{"compound": "VNbO₄", "space_group": "Cmmm, orthorhombic", "method": "MACE-MPA-0 (machine-learned potential)", "average volume per atom [Å^3/atom]": 11.6}
{"compound": "InAlO₃", "space_group": "R3̄c, rhombohedral", "method": "SevenNet-l3i5 (machine-learned potential)", "bulk modulus K [GPa]": 171}
{"compound": "SnBiInTe4", "system": "sheet, +0.75% biaxial strain in its plane", "method": "HSE06@PBE", "remark": "doubtful", "electron affinity [eV]": 4.46}
{"compound": "brookite titanium(IV) oxide", "space_group": "Pbca, orthorhombic", "method": "PBEsol", "average volume per atom [Å^3/atom]": 10.7, "measured": "volume = 10.72 Å³/atom (diffraction)"}